Computed values

Q: What does HSE06 give for Ba3O9Ti2Zr [Amm2, orthorhombic] ((001) plane strained biaxially by -1%)?
A: The calculated band gap E_g is 3.61 eV.

Q: What does PBEsol give for InRu2Ta [Fm-3m, cubic] (+4.5% shear deformation between [110] and [001])?
A: The E_strain is 12.25 meV per atom and the shear stress τ is 5.630 GPa.

Q: What does r²SCAN give for Ta2CoMo6 [C2/m]?
A: The mean density of states in a window of roughly ±0.2 eV centred on E_F is 0.701 states/eV per atom, the spin polarisation near the Fermi level is 17.07 % and the largest local spin magnetic moment μ_spin is 1.843 Bohr magnetons.

Task: estimate the GFN1-xTB (tight binding) result for SnPb4Se5 [R-3m] (-1.2% uniaxial strain along [1-100]).
Answer: mean atomic volume 25.1 Å³ per atom

Q: What does HSE06 give for NiO (nickel monoxide) [R-3m, rhombohedral] (uniaxial [1-100] strain of +0.75%) (remark: doubtful: the k-points may have missed a band edge, or a crossing of bands)?
A: The calculated band gap E_g is 4.68 eV.
In experiments on unstrained NiO (R-3m), the band gap is 4.0 eV (powder, O K-edge x-ray emission and absorption).

Task: estimate the PBEsol result for Mn2Fe3GaS8 [R-3m].
Answer: C13 60.26 GPa, C33 143.7 GPa, C44 33.21 GPa, largest local spin magnetic moment μ_spin 3.444 Bohr magnetons, VRH Poisson's ratio 0.318 and v_L (polycrystal) 5.373 km/s

Q: What does SevenNet-0 (machine-learned potential) give for GdOCl (gadolinium oxide chloride) [P4/nmm, tetragonal] (uniaxial [001] strain of -1.5%)?
A: The mean atomic volume is 17.8 Å³ per atom.

Q: What does rVV10 give for CdGeTe [P3m1, trigonal]?
A: The E_f is 0.00 eV per atom.

Task: estimate the HSE06 result for Ag3Cu2Gd6Zn [I4mm, tetragonal].
Answer: E_f -0.21 eV per atom

Task: estimate the r²SCAN result for GeSi2TaW2 [Amm2, orthorhombic] (P = 5 GPa).
Answer: mean density of states in a window of roughly ±0.2 eV centred on E_F 0.537 states/eV per atom

Q: What does PBEsol give for CsKTl2Se4 [I4]?
A: The E_f is -0.64 eV per atom.

Task: estimate the r²SCAN result for GaIn6Sr2 [P-3m1, trigonal].
Answer: volumetric mass density 6.301 g/cm^3, mean nearest-neighbour distance 3.038 angstrom, lattice parameter a 6.630 angstrom, unit-cell parameter c 6.465 angstrom and mean bond length between the Ga site and its 6 nearest neighbours 2.901 angstrom

Task: estimate the LDA result for alpha-boric oxide [P3121, trigonal] (uniaxial [0001] strain of +1.5%) (remark: doubtful).
Answer: harmonic average of the effective mass of holes over crystal directions 3.392 m_0

Q: What does PBEsol+DMFT give for GeNi7 [P-6m2, hexagonal]?
A: The maximum long-time d-shell magnetic moment in the paramagnetic phase is 0.300 Bohr magnetons, the maximum short-time (τ = 0) d-shell moment is 1.036 Bohr magnetons and the mass enhancement m*/m is 1.956.

Task: estimate the DD-r²SCANH result for RTP (O5PRbTi).
Answer: calculated lowest direct bandgap 6.006 eV
As measured, it has an optical gap of 3.35 eV (along b, polarized transmission).

Q: What does LDA give for Cr5MgSe8 [F-43m, cubic]?
A: The net spin moment is 1.14 μ_B/atom.

Task: estimate the r²SCAN result for Sb4SiSe8 [F-43m].
Answer: E_f -0.31 eV per atom

Q: What does PBEsol give for PtRu7 [Fmm2, orthorhombic] (uniaxial [010] strain of -1%)?
A: The mean atomic volume is 13.4 Å³ per atom.

Task: estimate the SevenNet-0 (machine-learned potential) result for Rb2MgIBr3 [Immm] (at 1.5 GPa).
Answer: mean atomic volume 35.9 Å³ per atom

Q: What does PBEsol give for Au3Cu3Pt2 [Pm, monoclinic] (ordered, space group Pm, 33% unlike pairs)?
A: The mean atomic volume is 14.7 Å³ per atom.

Q: What does MACE-MPA-0 (machine-learned potential) give for As2GePb [I-42d, tetragonal]?
A: The mean atomic volume is 27.8 Å³ per atom.

Q: What does N12 give for 8H-ZnS [P63mc] (-2.4% biaxial strain in the (11-20) plane)?
A: The conduction-band effective mass is 0.20 m_0.
As measured, unstrained ZnS (phase not stated) has an electron mass of 0.27 m_e.

Task: estimate the G0W0+BSE result for BaLaO6SrTa [Cm, monoclinic] (remark: doubtful).
Answer: binding energy of the lowest Q = 0 exciton 0.861 eV, E_opt (first bright exciton) 4.854 eV, photon energy at which the absorption coefficient reaches 10 μm⁻¹ 4.789 eV, optical reflectivity at a wavelength of 589 nm 12.51 % and refractive index at a wavelength of 589 nm 2.094

Q: What does r²SCAN+D3(BJ)-ATM give for BaLu2O6Sr2 [I4/mmm, tetragonal] (remark: without LO-TO splitting)?
A: The highest Γ-point phonon frequency is 651 cm^-1.

Q: What does PBEsol give for LaCrO4 [C2/c] (remark: doubtful: it relaxed to a cell whose proportions differ from the given one's by over 8%)?
A: The calculated band gap E_g is 0.00 eV.

Task: estimate the r²SCAN+D3(BJ) result for C18H16Cl2N4O2Se2 [P-1, triclinic].
Answer: E_f -0.17 eV per atom

Q: What does PET-OMat-S (machine-learned potential) give for CrRu2MgZn [Pmmn]?
A: The mean atomic volume is 14.4 Å³ per atom.

Q: What does TASK give for CoPd3 [P63/mmc, hexagonal]?
A: The net spin moment is 0.80 μ_B/atom.
Measurements on CoPd3 (phase not stated) find a saturation moment per atom of 0.85 μB (extrapolated to 0 K and infinite field, magnetic induction).

Q: What does r²SCAN give for S2Se2SnZr [P-4, tetragonal] (P = 3 GPa) (remark: doubtful)?
A: The harmonic average of the effective mass of holes over crystal directions is 1.089 m_0.

Task: estimate the optB88-vdW result for BiMnO3 (bismuth manganese trioxide) [R3m, rhombohedral].
Answer: net spin moment 0.80 μ_B/atom
In the lab, BiMnO3 (monoclinic perovskite, C2/c) shows a saturation moment per atom of 0.72 μB.

Q: What does r²SCAN give for Cu2Ni3Zn3 [Immm, orthorhombic] ((001) plane strained biaxially by -3%)?
A: The lattice parameter a is 2.690 angstrom, the lattice parameter b is 3.956 angstrom, the unit-cell parameter c is 16.76 angstrom, the volumetric mass density is 9.297 g/cm^3, the mean nearest-neighbour distance is 2.393 angstrom and the shortest bond length from Ni to its first coordination sphere is 2.392 angstrom.

Q: What does WC give for BiNbO4 (bismuth orthoniobate) [Cmc21, orthorhombic]?
A: The harmonic average of the effective mass of holes over crystal directions is 1.470 m_0.